Compound & Space group & Case & experiment & Theory & Remark & Result \\
\hline
gallium antimonide (GaSb) & - & neutral interstitial H (H_i), cell size N_atoms = 32 & undoped GaSb (zincblende, F-43m): band gap = 0.81 eV (4 K) & DFT-r2SCAN & - & calculated largest gap near EF 0.395 eV; calculated energy of the lowest unoccupied state relative to the highest occupied state 0.000 eV \\
langasite Ba3Fe3Si2TaO14 & - & - & - & DFT-HSE06 & not the ground state & calculated largest gap near EF 3.833 eV; calculated energy of the lowest unoccupied state relative to the highest occupied state 3.833 eV; maximum atom-resolved spin moment 4.000 μ_B \\
Pb2Sn4S3Se3 & P3m1 & In substituting for Sn (site 4 of 4), 1 in 12 & - & DFT-HSE06 & - & calculated largest gap near EF 0.249 eV; calculated energy of the lowest unoccupied state relative to the highest occupied state 0.000 eV \\
Sc4C3 & I-43d & Au replacing Sc (Au_Sc), on 1 of 16 sublattice sites & - & DFT-r2SCAN & - & calculated largest gap near EF 0.571 eV; calculated energy of the lowest unoccupied state relative to the highest occupied state 0.000 eV \\
magnesium indium selenide (MgIn2Se4) & P-42m & - & - & TASK & - & calculated largest gap near EF 2.358 eV; calculated energy of the lowest unoccupied state relative to the highest occupied state 2.358 eV \\
Ba3SrNb2O9 & P-3m1 & - & - & DFT-HSE06 & - & calculated largest gap near EF 4.567 eV; calculated energy of the lowest unoccupied state relative to the highest occupied state 4.567 eV \\
magnesium germanium arsenide (MgGeAs2) & I-42d & Ru replacing Ge (Ru_Ge), on 1 of 8 sublattice sites & - & HISS+SOC & - & calculated largest gap near EF 1.436 eV; calculated energy of the lowest unoccupied state relative to the highest occupied state 1.436 eV \\
Ca7Mg2N6 & C2/m & - & - & HISS & - & calculated largest gap near EF 2.707 eV; calculated energy of the lowest unoccupied state relative to the highest occupied state 2.707 eV \\
Ge15Si & Cm & - & - & DFT-HSE06 & - & calculated largest gap near EF 0.648 eV; calculated energy of the lowest unoccupied state relative to the highest occupied state 0.648 eV \\
tetragonal strontium hafnate & I4/mcm & Lu replacing Sr (Lu_Sr), on 1 of 6 sublattice sites & undoped SrHfO3 (cubic perovskite, Pm-3m): band gap = 6.1 eV & DFT-HSE06 & - & calculated largest gap near EF 5.762 eV; calculated energy of the lowest unoccupied state relative to the highest occupied state 0.000 eV \\
In2Al3PSb4 & Imm2 & As substituting for Sb (site 2 of 4), 1 in 20 & - & DFT-PBEsol & - & calculated largest gap near EF 0.289 eV; calculated energy of the lowest unoccupied state relative to the highest occupied state 0.289 eV \\
CdHg6ZnS8 & P-42m & neutral Zn antisite on the Hg site (Zn_Hg) (site 3 of 3), cell size N_atoms = 32 & - & HISS & - & calculated largest gap near EF 1.386 eV; calculated energy of the lowest unoccupied state relative to the highest occupied state 1.386 eV \\
SnGe7Si4 & Pm & - & - & DFT-r2SCAN & - & calculated largest gap near EF 0.226 eV; calculated energy of the lowest unoccupied state relative to the highest occupied state 0.226 eV \\
rutile SnO2 & P42/mnm & Se substituting for O, 12.5% Se & undoped SnO2 (rutile, P42/mnm): band gap = 3.8 eV (powder, UV-vis-NIR diffuse reflectance) & DD-RSH-CAM+SOC & - & calculated largest gap near EF 1.589 eV; calculated energy of the lowest unoccupied state relative to the highest occupied state 1.589 eV \\
Ca6PtO8 & Fm-3m & S replacing O (S_O) (6-fold site), on 1 of 32 sublattice sites & - & DFT-PBEsol & - & calculated largest gap near EF 1.823 eV; calculated energy of the lowest unoccupied state relative to the highest occupied state 1.823 eV \\
ZrMoO5 & C2/c & N replacing O (N_O) (site 2 of 3), doped with 5% nitrogen & - & DFT-PBEsol & - & calculated largest gap near EF 1.562 eV; calculated energy of the lowest unoccupied state relative to the highest occupied state 0.762 eV \\
Cd5Zn3Se8 & P3m1 & neutral vacant Se site (Va_Se) (site 1 of 8), cell size N_atoms = 48 & - & HSEsol & - & calculated largest gap near EF 1.493 eV; calculated energy of the lowest unoccupied state relative to the highest occupied state 1.493 eV \\
AlB2PAs2 & Imm2 & Si replacing As (Si_As), on 1 of 18 sublattice sites & - & DFT-HSE06 & - & calculated largest gap near EF 1.034 eV; calculated energy of the lowest unoccupied state relative to the highest occupied state 0.000 eV \\
KHBrI & Pm & - & - & DFT-r2SCAN & - & calculated largest gap near EF 4.426 eV; calculated energy of the lowest unoccupied state relative to the highest occupied state 4.426 eV \\
scandium(III) selenide (Sc2Se3) & P-31c & - & Sc2Se3 (Fddd): band gap = 2.13 eV & DFT-HSE06 & - & calculated largest gap near EF 1.798 eV; calculated energy of the lowest unoccupied state relative to the highest occupied state 1.798 eV \\
AlAsSe3 & C2/m & - & - & HSE06+D3(BJ) & - & calculated largest gap near EF 1.522 eV; calculated energy of the lowest unoccupied state relative to the highest occupied state 1.522 eV \\
K2ZnSi2O6 & C222_1 & N replacing O (N_O) (site 1 of 4), on 1 of 24 sublattice sites & - & DD-r2SCANH & doubtful & calculated largest gap near EF 5.711 eV \\
Al2SiS & I-42d & Zn replacing Al (Zn_Al), on 1 of 32 sublattice sites & - & r2SCAN0 & doubtful & calculated largest gap near EF 1.612 eV \\
Pb8Se5Te3 & R-3m & Li replacing Pb (Li_Pb) (site 2 of 4), doped with 4.17% lithium & - & DFT-HSE06 & - & calculated largest gap near EF 0.983 eV; calculated energy of the lowest unoccupied state relative to the highest occupied state 0.000 eV \\